Computed values

At the SCAN level, Hf$_{3}$TiN$_{4}$ (Pm$\bar{3}$m) ((001) in-plane biaxial strain of +1.5%) shows an average DOS within approximately ±0.2 eV of the Fermi level of 0.382 states/eV per atom.
At the r2SCAN+D3(BJ) level, YPaO$_{4}$ (I4$_{1}$/amd) ((001) in-plane biaxial strain of +4.5%) shows a minimum optical phonon frequency ω$_{min}$ at the Γ point (imaginary modes negative) of 98.07 cm⁻¹, an average high-frequency dielectric constant of 5.063, an orientationally averaged refractive index in the long-wavelength limit of 2.250 and a n$_{e}$ − n$_{o}$ of -0.009.
According to PBE, Al4TeSeS2 (P3m1) (+1.5% biaxial strain in the (0001) plane, other dimensions held) (remark: doubtful: it includes the strain energy of another functional's geometry) has a strain-induced change in total energy of -5.274 meV per atom.
At the PBE level, TiPt3Si3Ge (Pm) shows a unit cell dimension a of 5.590 Å, a b-axis length of 3.630 Å, a cell length c of 6.295 Å, a density of 10.27 g cm⁻³, a mean nearest-neighbour distance of 2.466 Å and a β angle of the conventional unit cell of 90.19 deg.
According to SevenNet-0 (machine-learned potential), a two-dimensional crystal of VSe$_{2}$ (+1.6% in-plane biaxial strain) (remark: not the ground state) has a strain-induced change in total energy of 2.234 meV per atom and a mean normal membrane stress (tension positive) of 0.679 N/m.
According to r2SCAN+D3(BJ), zinc-blende GaN (F-43m) (+0.75% uniaxial strain along [001]) has a cell volume per atom of 12 Å^3/atom. As measured, unstrained GaN (P63mc) has a volume of 11.52 Å³/atom (diffraction).
At the GFN1-xTB (tight binding) level, ZrS2 (P21/c) shows a cell volume per atom of 21 Å^3/atom.
At the HSE06 level, CuCr$_{2}$S$_{2}$Te$_{2}$ (Cm) shows a total magnetic moment per atom of 0.8 μB/atom.
According to r2SCAN, Nb$_{2}$CuAl (Pmmm) has an average DOS within approximately ±0.2 eV of the Fermi level of 0.579 states/eV per atom.
According to PET-OMat-S (machine-learned potential), Co$_{3}$PtNiSi$_{5}$ (P4mm) has a heat of formation of -0.3 eV atom⁻¹.
At the r2SCAN level, TiZrBiKO6 (Cm) shows a cell volume per atom of 17 Å^3/atom.
According to PBEsol, In$_{2}$GaP$_{2}$Sb (P3m1) ([0001]–[11$\bar{2}$0] shear strain: +3%) has a mean nearest-neighbour distance of 2.496 Å, a d$_{min}$(P–first shell) of 2.356 Å and a longest P bond length in the first coordination shell of 2.574 Å.